Measurements on Ag6W3O8(TeO3)4 (C2/c) find a volume of 14.41 Å³/atom (293 K, diffraction). According to r2SCAN, Ag6W3O8(TeO3)4 (C2/c) has a V/N of 14.5 Å^3/atom.